formula, symmetry, system, theory, remark, highest phonon wavenumber at q = 0 (without LO–TO splitting) [cm⁻¹], experiment
cubic HfFeIrIn, "F4̄3m, #216", -1.2% biaxial strain in the (110) plane, r²SCAN, without LO-TO splitting, 233, -
Ga2AlNAs2, P3m1, on the lattice of In2AlNAs2, PET-OMAD-S (machine-learned potential), without LO-TO splitting, 491, -
monoclinic Ca₂N₂S, "C2/c, #15", +0.8% uniaxial strain along [010], SevenNet-l3i5 (machine-learned potential), without LO-TO splitting, 1670, -
Hg4SSe2Te, P-4m2, -, GGA-PBEsol, without LO-TO splitting, 221, -
cubic Ba₂RuInO₆, "Fm3̄m, #225", +1.5% biaxial strain in the (111) plane, r²SCAN, not the ground state; without LO-TO splitting, 739, -
hexagonal CdTe, -, "+1% uniaxial strain along [0001], other dimensions held", GGA-PBEsol, without LO-TO splitting, 141, unstrained CdTe (F-43m): highest zone-centre phonon 141 cm⁻¹ (Raman scattering)
monoclinic LiC₂N₂Br, "C2/m, #12", -, GGA-PBEsol, without LO-TO splitting, 2146, -
D019 Ti₃Al, -, -, PET-OMAD-S (machine-learned potential), without LO-TO splitting, 312, -
tetragonal CsCdBi, "P4/nmm, #129", +1.8% shear strain between [100] and [001], GGA-PBEsol, without LO-TO splitting, 121, -
trigonal HfZr₃S₃Se₅, "P3m1, #156", -, r2SCAN+D3(BJ), without LO-TO splitting, 327, -
CdZn3Se2Te2, R3m, "+2.25% uniaxial strain along [11-20], other dimensions held", r²SCAN, without LO-TO splitting, 219, -
tetragonal SrIn₂S₄, "I422, #97", -, PET-MAD-S 1.6+D3(BJ) (machine-learned potential), without LO-TO splitting, 357, -
hexagonal ZrIrGe, "P6̄m2, #187", -, optB88-vdW, without LO-TO splitting, 227, -
monoclinic NbIr, "P2/m, #10", -, PET-OMat-S (machine-learned potential), without LO-TO splitting, 191, -
rhombohedral KLu₂FeO₆, "R3̄, #148", -, GGA-PBEsol, without LO-TO splitting, 697, -
orthorhombic Li₃Sc₃Ag₃Al₂Ga, "Imm2, #44", -1% biaxial strain in the (001) plane, r²SCAN, without LO-TO splitting, 401, -
hexagonal Ba₄Nb₂O₉, "P6₃/m, #176", -, r²SCAN, without LO-TO splitting, 793, -
monoclinic WAlO₄, "C2/m, #12", -, HSE06, without LO-TO splitting, 909, -
monoclinic Sr₂PdPtBi₂, "Pc, #7", -, MACE-MPA-0 (machine-learned potential), without LO-TO splitting, 147, -
chalcopyrite CuAlS2, I-42d, -3% biaxial strain in the (110) plane, r²SCAN, without LO-TO splitting, 464, "unstrained CuAlS2 (I-42d): highest zone-centre phonon 446 cm⁻¹ (single crystal, 300 K, Raman scattering)"
ZrTeS4, C2/m, -, HSE06+D3, without LO-TO splitting, 328, -
trigonal ScGeIO₆, "P312, #149", -, MACE-MPA-0 (machine-learned potential), without LO-TO splitting, 602, -
FrRbAg2Te2, P-3m1, +2.25% shear strain between [11-20] and [1-100], PET-MAD-S 1.6 (machine-learned potential), without LO-TO splitting, 126, -
YZrIn2, Fm-3m, -, rev-vdW-DF2, without LO-TO splitting, 157, -
tetragonal Cu₂HgSnS₄, "I4̄2m, #121", -2.4% uniaxial strain along [100], GGA-PBEsol, without LO-TO splitting, 338, -
rhombohedral ZnHfF₆, "R3̄, #148", on the lattice of ZnTiF6, r²SCAN, without LO-TO splitting, 650, -
HgTe, F-43m, -, PET-OMAD-S+D3(BJ) (machine-learned potential), without LO-TO splitting, 120, "HgTe (zinc blende, F-43m): highest zone-centre phonon 116 cm⁻¹ (film, 1.5 K, resonant Raman scattering)"
trigonal TiSi₂C₃, "P3m1, #156", -, PET-OMat-S (machine-learned potential), without LO-TO splitting, 794, -
rhombohedral MgCd₄S₅, "R3m, #160", -3.6% biaxial strain in the (11-20) plane, r²SCAN, without LO-TO splitting, 386, -
triclinic CuV₂O₆, "P1̄, #2", +1% uniaxial strain along [001], HSE06, without LO-TO splitting, 1042, -
monoclinic BaHfAs₂O₈, "C2/m, #12", -, SevenNet-0 (machine-learned potential), without LO-TO splitting, 909, -
stibnite Sb2S3, Pnma, "+2% uniaxial strain along [001], other dimensions held", r2SCAN+D3(BJ), without LO-TO splitting, 347, -